Simulation summary

At the PET-OMat-S (machine-learned potential) level, N$_{8}$Si$_{3}$Zr$_{3}$ (P$\bar{6}$, #174) shows an elastic stiffness c44 of 33.78 GPa, a ν (Hill average) of 0.371, a longitudinal wave speed c$_{L}$ in a polycrystal of 6.672 km/s, a S-wave velocity of the polycrystalline material of 3.023 km/s and a Debye temperature derived from elastic moduli of 422.9 K.
According to PBEsol+D3, Cd$_{6}$SeTe$_{5}$ (P$\bar{3}$m1, #164) (remark: doubtful) has a DOS within ~0.4 eV of E$_{F}$ of 0.303 states/eV per atom.
When unstrained ZnS (6H, P63mc) is measured, a = 3.82, c = 18.71 Å and the density is 4.099 g/cm³. According to PBE, 6H-zinc sulphide (uniaxial strain ε = -3% along [0001]) has a lattice parameter a of 3.876 angstrom, a unit-cell edge length c of 18.31 angstrom, a density ρ of 4.075 g/cm3, an average nearest-neighbor distance of 2.330 angstrom, a minimum first-shell distance around S of 2.328 angstrom and a maximum distance from S to its first-shell neighbors of 2.353 angstrom.
At the PBEsol+D3 level, Al$_{4}$SSe$_{2}$Te (P3m1, #156) (sheared by +1.5% between the [1$\bar{1}$00] and [11$\bar{2}$0] axes) shows a theoretical band gap of 0.38 eV.
According to HSE06, a two-dimensional crystal of GaIn$_{2}$Sb$_{3}$Se$_{6}$Te$_{3}$ (remark: doubtful) has an E$_{vac}$ − E$_{CBM}$ of 3.98 eV.
According to GW (G₀W₀@PBEsol), antiperovskite ClNa$_{3}$O (+2% biaxial (111) strain at constant perpendicular cell length) has a theoretical band gap of 3.93 eV.
At the PBEsol level, AlN$_{3}$ScY (Cm, #8) shows a ⟨d$_{NN}$⟩ (Al site, 6-fold coordination) of 2.193 angstrom.
According to LDA, Li2Be2SiS (P4mm) (remark: doubtful; without LO-TO splitting) has a highest Γ-point phonon frequency of 605 cm-1.
According to PBEsol, Ge$_{2}$Ni$_{3}$PtSi$_{2}$ (P4mm, #99) ((001) biaxial strain, ε = -1%) has a theoretical band gap of 0.00 eV.
At the HSE06@PBE level, Tl3NbS2Se2 (Fmm2) shows a theoretical band gap of 2.39 eV.
According to PBE+D3(BJ), NbSSe (P$\bar{6}$m2, #187) (uniaxial strain ε = +1.5% along [1$\bar{1}$00]) (remark: doubtful: the differences between the cells may be largely numerical noise or rounding) has a DOS within ~0.2 eV of E$_{F}$ of 0.902 states/eV per atom.
Measurements on ZnTe (F-43m) find a formation enthalpy of -120 kJ/mol (298 K, thermochemical tables). According to r2SCAN+D3(BJ), wurtzite zinc telluride (remark: doubtful: it includes the strain energy of another functional's geometry) has an E$_{f}$ of -0.54 eV atom⁻¹.
According to PBE, AsRu$_{2}$S (Pmm2, #25) has a DOS within ~0.2 eV of E$_{F}$ of 0.501 states/eV per atom and an average band velocity magnitude at E$_{F}$ of 3.684 10⁵ m/s.
Experimentally, unstrained TiO2 (rutile, P42/mnm) has a band gap of 3.02 eV (direct). At the PBE0 level, rutile (titanium dioxide) (+1.5% biaxial (001) strain at constant perpendicular cell length) shows a theoretical band gap of 4.01 eV.
According to PBE, Ru6MoSi6 (P6/mmm) (on the lattice of Co6MoSi6) has a theoretical band gap of 0.00 eV.
At the GFN1-xTB (tight binding) level, CGe$_{2}$Si$_{4}$Sn (P3m1, #156) (ordered P3m1 structure with 23% unlike-atom pairs) shows a volume per atom of 20.5 Å³ per atom.
At the MACE-MPA-0 (machine-learned potential) level, NbO$_{6}$Sr$_{2}$Ti (P4/mmm, #123) (uniaxial strain ε = +0.8% along [001]) shows a strain energy of 0.678 meV per atom and a σ$_{uniaxial}$ (tensile > 0) of 2.066 GPa.
According to MACE-MPA-0 (machine-learned potential), PtNi7Ge2Si6 (Pm) has a lowest q = 0 optical phonon frequency ν$_{opt}$ (minus sign if imaginary) of 73.12 cm-1.
According to PBE, ordered Ta$_{0.5}$Nb$_{0.5}$C (P4/mmm, #123) (with the lattice vectors of TaNbN$_{2}$) (remark: doubtful) has an average band velocity magnitude at E$_{F}$ of 8.808 10⁵ m/s.
At the PBEsol level, CoO$_{5}$SrY$_{2}$ (Immm, #71) ((001) biaxial strain, ε = -1.2%) shows a lattice parameter a of 3.580 angstrom, a length of lattice vector b of 5.560 angstrom, a unit-cell edge length c of 11.38 angstrom, a density ρ of 5.928 g/cm3, an average nearest-neighbor distance of 2.161 angstrom and a minimum first-shell distance around O of 1.790 angstrom.
At the PET-OMat-S (machine-learned potential) level, Ir3CdN (Pm-3m) shows a lowest q = 0 optical phonon frequency ν$_{opt}$ (minus sign if imaginary) of -126.0 cm-1.
At the PBEsol level, zirconium(IV) nitride (I$\bar{4}$3d, #220) (remark: without LO-TO splitting) shows a highest Γ-point phonon frequency of 764 cm-1.
At the rev-vdW-DF2 level, NbTe$_{4}$W (P$\bar{6}$m2, #187) shows a DOS within ~0.2 eV of E$_{F}$ of 0.583 states/eV per atom, a G$_{H}$ of 26.82 GPa, an aggregate Young's modulus Y (VRH) of 65.75 GPa, an elastic stiffness c11 of 108.4 GPa, an elastic stiffness c12 of 33.72 GPa and an elastic stiffness c13 of 16.39 GPa.
Experimentally, unstrained LiBiO3 (Pccn) has an optical gap of 1.8 eV (diffuse reflectance). At the PBEsol level, LiBiO3 (R-3c) (on the lattice of LiNbO3) shows a theoretical band gap of 1.19 eV.